Simulation summary

formula  symmetry  case  theory  remark  result  measured
nickel  Im-3m  -  r²SCAN  -  density of states N(E) averaged over approximately EF ± 0.4 eV 1.444 states/eV per atom; spin polarization P close to the Fermi level -71.89 %; stiffness matrix element C11 155.7 GPa; stiffness matrix element C12 242.6 GPa; stiffness matrix element C44 170.8 GPa; largest atomic spin magnetic moment 0.633 μB  Ni (Fm-3m): ordered moment = 0.62 μB (for Ni, neutron scattering)
TiAgZn3P4  P-43m  C on the P site, 1 in 16  DFT-LDA  doubtful: the average over energy may be far from the value at the Fermi level itself, and can even change the other way  density of states N(E) averaged over approximately EF ± 0.4 eV 0.409 states/eV per atom  -
SnPb2SiGe4  Amm2  neutral Sn on the Pb site, 32-atom cell  r²SCAN  -  density of states N(E) averaged over approximately EF ± 0.4 eV 0.120 states/eV per atom  -
cubic magnesium stannide  -  neutral Sn-site vacancy, 24-atom cell  DFT-LDA  doubtful  density of states N(E) averaged over approximately EF ± 0.4 eV 0.228 states/eV per atom  -
MnFe2Pt2Ni7  Pmm2  Cu on the Fe site (next to 12 Ni), 12.5% Cu  GGA-PBE  -  density of states N(E) averaged over approximately EF ± 0.4 eV 0.837 states/eV per atom; spin polarization P close to the Fermi level -36.57 %; cell spin magnetic moment 54.84 μB; largest atomic spin magnetic moment 3.468 μB  -
YMn6Si4Ge2  P6/mmm  -  r²SCAN  -  density of states N(E) averaged over approximately EF ± 0.4 eV 0.361 states/eV per atom; spin polarization P close to the Fermi level -17.87 %; largest atomic spin magnetic moment 2.347 μB  -
MoTaTe4  P-6m2  Cr substituting for Mo, 1 in 4  DFT-LDA  doubtful: the cells may differ in a second way, such as a distortion that only some of them made, so their differences needn't come from the stated change  density of states N(E) averaged over approximately EF ± 0.4 eV 0.454 states/eV per atom  -
SiGe3C4  Pm-3m  -  GGA-PBE  doubtful  density of states N(E) averaged over approximately EF ± 0.4 eV 0.312 states/eV per atom  -
Mo3ReS8  Pmm2  Cr on the Mo site (site 3 of 3), 1 in 6  PBE+D3(BJ)  doubtful  density of states N(E) averaged over approximately EF ± 0.4 eV 0.277 states/eV per atom  -
Ag9Au5  P3m1  Hg substituting for Au (site 4 of 5), 6.67% Hg  GGA-PBEsol  doubtful  density of states N(E) averaged over approximately EF ± 0.4 eV 0.270 states/eV per atom  -
WC-type niobium nitride  -  neutral N-site vacancy, 36-atom cell  r2SCAN+rVV10  -  density of states N(E) averaged over approximately EF ± 0.4 eV 0.180 states/eV per atom  -
Hf2TaNbN4  P-6m2  Sn on the Hf site, 1 in 8  r²SCAN  -  density of states N(E) averaged over approximately EF ± 0.4 eV 0.332 states/eV per atom  -
hexagonal Pd2Ge  P-62m  -  GGA-PBEsol  -  density of states N(E) averaged over approximately EF ± 0.4 eV 0.237 states/eV per atom; highest zone-center phonon frequency of the computed cell 245.1 cm⁻¹  -
Hf3ZrCN3  R3m  Se substituting for C, 1 in 4  GGA-PBEsol  -  density of states N(E) averaged over approximately EF ± 0.4 eV 0.284 states/eV per atom  -
Ti3Nb3Al2C4  P-3m1  -  WC  -  density of states N(E) averaged over approximately EF ± 0.4 eV 0.323 states/eV per atom  -
A15 trimolybdenum silicide  Pm-3n  Zn on the Si site, 1 in 8  GGA-PBE  -  density of states N(E) averaged over approximately EF ± 0.4 eV 0.492 states/eV per atom  -
Ni3In  Pm-3m  neutral interstitial N, 32-atom cell  GGA-PBE  doubtful  density of states N(E) averaged over approximately EF ± 0.4 eV 0.857 states/eV per atom; spin polarization P close to the Fermi level -3.50 %; cell spin magnetic moment 0.512 μB  -
TaWS4  P-6m2  under +1% of biaxial strain in the (0001) plane  AM05  doubtful: the average over energy may be far from the value at the Fermi level itself, and can even change the other way  density of states N(E) averaged over approximately EF ± 0.4 eV 0.330 states/eV per atom  -
TiCoSi  P31m  -  GGA-PBEsol  -  density of states N(E) averaged over approximately EF ± 0.4 eV 0.710 states/eV per atom  -
Ga2Al2N3As  Cm  neutral N self-interstitial, 32-atom cell  r²SCAN  -  density of states N(E) averaged over approximately EF ± 0.4 eV 0.103 states/eV per atom  -
Ta2NbC2Si  I4mm  Ti on the Nb site, 1 in 5  BLYP  -  density of states N(E) averaged over approximately EF ± 0.4 eV 0.325 states/eV per atom  -
TaV4Mo  F-43m  neutral V-on-Ta antisite, 24-atom cell  GGA-PBEsol  -  density of states N(E) averaged over approximately EF ± 0.4 eV 0.718 states/eV per atom  -
ZrSnTe4  P2/m  neutral Te on the Sn site, 24-atom cell  r²SCAN  -  density of states N(E) averaged over approximately EF ± 0.4 eV 0.411 states/eV per atom  -
Sn2Si3C4Ge  P3m1  -  DFT-LDA  -  density of states N(E) averaged over approximately EF ± 0.4 eV 0.105 states/eV per atom  -
Ni4GeSi  Pmn2_1  neutral Si on the Ni site (site 4 of 4), 24-atom cell  GGA-PBEsol  doubtful: the average over energy may be far from the value at the Fermi level itself, and can even change the other way  density of states N(E) averaged over approximately EF ± 0.4 eV 0.423 states/eV per atom  -
SnSi5Ge5C  Pm  neutral interstitial Cu, 24-atom cell  GGA-PBE  -  density of states N(E) averaged over approximately EF ± 0.4 eV 0.142 states/eV per atom  -
Ti2ReRu  Fm-3m  W on the Re site, 1 in 8  optB88-vdW  -  density of states N(E) averaged over approximately EF ± 0.4 eV 0.688 states/eV per atom  -
LuAl3  P6_3/mmc  Pb on the Al site, 1 in 18  GGA-PBEsol  -  density of states N(E) averaged over approximately EF ± 0.4 eV 0.360 states/eV per atom  -
L10 NiCu  -  Pt on the Ni site, 25% Pt  RPBE  doubtful: the average over energy may be far from the value at the Fermi level itself, and can even change the other way  density of states N(E) averaged over approximately EF ± 0.4 eV 1.162 states/eV per atom  -
Pt3TeSe5  R3  -  DFT-LDA  doubtful  density of states N(E) averaged over approximately EF ± 0.4 eV 0.285 states/eV per atom  -
Pd2PtCo3O6  C2/m  -  DFT-LDA  -  density of states N(E) averaged over approximately EF ± 0.4 eV 0.270 states/eV per atom  -
Fe3Co3Pd2PtNi3  Pm  -  GGA-PBEsol  -  density of states N(E) averaged over approximately EF ± 0.4 eV 1.073 states/eV per atom; spin polarization P close to the Fermi level -48.02 %; largest atomic spin magnetic moment 2.764 μB  -